First-principles data

tetragonal Li2BeGeO4 (space group #82), V_{O} center; the study of a defect in HSE06 (with r2SCAN+rVV10's lattice and size correction); defect's donor level by HSE06, below the conduction-band bottom: 3.97 eV; defect's deepest level by HSE06, from the nearer band edge: 2.67 eV
monoclinic MnFeSi2 (space group #4), double counting: fixed, bands: r2scan, kelvin: 600; r2SCAN+DMFT at 600 K with a fixed double counting, paramagnetic; paramagnet's gap by DMFT: 0.0 eV; paramagnet's largest lasting local moment along one axis by DMFT: 0.49 μB; largest instantaneous local moment along one axis by DMFT: 1.85 μB
tetragonal BaMn2N2 (space group #139), (105) face; DFT-r2SCAN; surface energy: 0.96 J/m²
tetragonal Rb5ZnGeBr3 (space group #129); DFT-r2SCAN; formation energy: -0.94 eV per atom
monoclinic NiRh4Bi5 (space group #15); r2SCAN+rVV10; volume: 20.4 Å³ per atom
monoclinic RhVS4 (space group #11); r2SCAN+rVV10; density: 4.64 g/cm³; energy above competing phases: 115 meV/atom; cohesive energy: 4.57 eV/atom; states at Fermi level: 0.17 per eV per atom
monoclinic YTiO3 (space group #9); r2SCAN+U; lead of the best altermagnetic order over the best other: -3.8 meV per magnetic atom
cubic Cu3Ru2Ta2O12 (space group #201); r2SCAN+U; shear modulus: 103 GPa; Young's modulus: 269 GPa
CsV3TeSe2 (space group P21/m); r2SCAN+D4; bulk modulus: 25 GPa
TaRh3Ge3 (space group Cmcm); DFT-r2SCAN; magnetic moment: 0.00 μB per atom
cubic YInN2 (space group #227); DFT-r2SCAN; magnetic moment: 0.00 μB per atom
monoclinic AgAsSe3 (space group #14); r2SCAN+rVV10; volume: 24.1 Å³ per atom
orthorhombic Y2ZnGeO6 (space group #33); DFT-r2SCAN; density: 5.36 g/cm³; energy above competing phases: 53 meV/atom; cohesive energy: 5.88 eV/atom
Ti4N (space group Cmce); DFT-r2SCAN; bulk modulus: 144 GPa
triclinic Ag2BiGeO5 (space group #2); r2SCAN+rVV10; density: 7.73 g/cm³; energy above competing phases: 101 meV/atom; cohesive energy: 4.02 eV/atom
tetragonal HfSiO4 (space group #141); PBE0; theoretical band gap: 8.02 eV; vs experiment: HfSiO4 (amorphous): band gap 6.0 eV
monoclinic BiGaCl6 (space group #8); DFT-HSE06; theoretical least direct gap: 4.14 eV
Ag2SnTe3 (space group Immm); a learned potential, at 300 K with vibrations, on a structure that the potential relaxed and DFT didn't; volume at 300 K with vibrations by a learned potential: 26.24 Å³ per atom
monoclinic CuTaF8 (space group #4); r2SCAN+rVV10; volume: 12.9 Å³ per atom
trigonal Cs26Al2P6Te7 (space group #147); DFT-r2SCAN; magnetic moment: 0.00 μB per atom
orthorhombic HgZn3S4 (space group #31); DFT-HSE06; theoretical band gap: 2.41 eV
SmPtGeBr7 (space group Cmcm); r2SCAN+rVV10; density: 5.02 g/cm³; energy above competing phases: 129 meV/atom
rhombohedral MgMo2O7 (space group #148); DFT-r2SCAN; volume: 19.0 Å³ per atom; vs experiment: MgMo2O7 (P21/c): volume 15.68 Å³/atom (diffraction)
orthorhombic Ca3SnO5 (space group #36), NSP calculation; DFT-r2SCAN; density: 4.38 g/cm³; cohesive energy: 5.44 eV/atom
Sc2S3 (space group Fddd), (100) surface; DFT-r2SCAN; surface energy: 0.55 J/m²
Ti2SiC (space group P63/mmc), (20-21) surface; DFT-r2SCAN; surface energy: 2.12 J/m²
rhombohedral LiYTeS (space group #160); r2SCAN+rVV10; bulk modulus: 43 GPa
AlAsS3 (space group C2/m); r2SCAN+rVV10; magnetic moment: 0.00 μB per atom
trigonal S (space group #152); r2SCAN+D4; volume: 25.4 Å³ per atom; vs experiment: S (Fddd): volume 26.15 Å³/atom (293 K, diffraction)
trigonal Be2AlO2N (space group #164); DFT-HSE06; theoretical least direct gap: 6.66 eV
full-Heusler Ru2MnSn; DFT-r2SCAN; volume: 14.9 Å³ per atom
tetragonal KGaTe2 (space group #122); r2SCANh; theoretical least direct gap: 2.33 eV; theoretical band gap with spin-orbit coupling: 2.20 eV; density: 4.17 g/cm³; energy above competing phases: 37 meV/atom